[PBE] tetragonal TaSbO5 [I4mm], under 2.5 GPa: cell volume per atom = 18.6 Å³ per atom
[PBE+D3(BJ)] hexagonal stannic oxide [P63mc], ε_biax = +3% in the (0001) plane: cell parameter a = 3.329 angstrom, unit-cell parameter c = 8.376 angstrom, ρ_calc = 6.228 g/cc, mean nearest-neighbour distance = 2.144 angstrom, shortest center-to-vertex distance in the Sn coordination polyhedron = 2.140 angstrom, maximum first-shell Sn–neighbour separation r_max = 2.152 angstrom [experimental value: unstrained SnO2 (cassiterite, P42/mnm): density 7 g/cm³ (synthetic)]
[PBEsol] tetragonal In2AlAs3 [I-4m2], uniaxial strain ε = -2% along [110] (remark: without LO-TO splitting): highest phonon wavenumber at q = 0 (without LO–TO splitting) = 346 cm^-1
[HSE06@PBE] cubic indium(III) phosphide [F-43m], ε_biax = -3% in the (001) plane: calculated direct band gap = 1.177 eV [experimental value: InP (F-43m): band gap 1.3 eV (p-type)]
[PBEsol] tetragonal K2SnGeCl6 [P4/mmm], under 4 GPa: cell parameter a = 5.133 angstrom, unit-cell parameter c = 10.25 angstrom, ρ_calc = 2.965 g/cc, mean nearest-neighbour distance = 2.730 angstrom, shortest center-to-vertex distance in the Cl coordination polyhedron = 2.477 angstrom, maximum first-shell Cl–neighbour separation r_max = 2.648 angstrom
[PBE] Nb4CN3 [Pmm2]: maximum first-shell C–neighbour separation r_max = 2.225 angstrom
[PBE] trigonal Cu4AlGa3O8 [P-3m1], ε_biax = -2.4% in the (0001) plane: cell parameter a = 2.914 angstrom, unit-cell parameter c = 23.29 angstrom, ρ_calc = 5.995 g/cc, mean nearest-neighbour distance = 1.902 angstrom, shortest center-to-vertex distance in the Ga coordination polyhedron = 1.987 angstrom, maximum first-shell Ga–neighbour separation r_max = 1.987 angstrom
[PET-MAD-S 1.6 (machine-learned potential)] monoclinic Hg5Zn3S4Se4 [Cm]: lowest zone-center optical phonon frequency (negative if imaginary) = 11.54 cm^-1
[r²SCAN+D3(BJ)-ATM] W3S5Se [Cm], +3% biaxial strain in the (001) plane (remark: doubtful): static relative permittivity = 11.5
[r²SCAN+D3(BJ)] monoclinic Mo4S4SeTe3 [Pm]: E_f = -0.72 eV atom⁻¹
[PBE+D3(BJ)] hexagonal InGaS2 [P-6m2], under 1 GPa (remark: doubtful): static relative permittivity = 9.6
[PBEsol] Pt3In5Al [P3m1], -1.5% uniaxial strain along [0001]: average transverse strain = 0.574 %
[PET-OMat-S (machine-learned potential)] GeSi3C4 [P3m1]: Hill-averaged shear modulus GH = 172.3 GPa, E_VRH = 400.6 GPa, elastic stiffness coefficient c11 = 449.0 GPa, elastic stiffness coefficient c12 = 95.34 GPa, elastic stiffness coefficient c13 = 48.40 GPa, elastic stiffness coefficient c33 = 496.3 GPa
[r²SCAN+rVV10] h-boron nitride [P63/mmc], uniaxial strain ε = +3.6% along [1-100]: calculated direct band gap = 3.979 eV [experimental value: BN (hexagonal (layered), P63/mmc): smallest direct gap 6.42 eV (film, 300 K, photocurrent excitation spectroscopy)]
[WC] orthorhombic Fe3NiB2 [Fmm2], ε_biax = +2% in the (001) plane: DOS near EF (about ±0.2 eV) = 0.814 states/eV per atom, spin polarization near EF = -21.79 %, largest on-site spin moment = 1.915 μB
[PET-OMAD-S (machine-learned potential)] trigonal TaWMo3P5 [P3m1]: cell volume per atom = 14.4 Å³ per atom
[r²SCAN] trigonal Cu2GaInO4 [P-3m1]: Hill-averaged shear modulus GH = 46.72 GPa, E_VRH = 127.2 GPa, elastic stiffness coefficient c11 = 200.8 GPa, elastic stiffness coefficient c12 = 92.09 GPa, elastic stiffness coefficient c13 = 111.2 GPa
[HSE06@PBE] monoclinic Y3AlO6 [Cm], +2.4% biaxial (001) strain at constant perpendicular cell length: calculated direct band gap = 5.350 eV
[revPBE] rhombohedral Co2NiCu2 [R3m], ε_biax = -1.5% in the (0001) plane: calculated energy band gap = 0.00 eV
[PBE] cubic calcium titanium oxide [Pm-3m], in the CaZrO3 lattice: electron effective mass = 0.67 m_e
[HSE06@PBE] orthorhombic GeSiO4 [Cmmm], ε_biax = +0.8% in the (001) plane: calculated energy band gap = 4.53 eV
[PBEsol] orthorhombic Sn3SSe2 [Immm], in the Ge3SSe2 lattice: mean nearest-neighbour distance = 2.714 angstrom, average of the 6 shortest interatomic distances from the Sn site = 2.745 angstrom
[PBE] InNbS3, sheet (remark: doubtful): DOS near EF (about ±0.2 eV) = 0.368 states/eV per atom
[PW91] InGaP2 [P3m1]: cell volume per atom = 24.0 Å³ per atom